First-principles data

| crystal | symmetry | system | experiment | functional | calculated minimum vertical band gap [eV] |
|---|---|---|---|---|---|
| GaInP2 | P-4m2, tetragonal | constrained to the InGaAs2 lattice | unstrained GaInP2 (alloy, F-43m): band gap 1.9 eV (295 K) | DFT-PBEsol | 0.193 |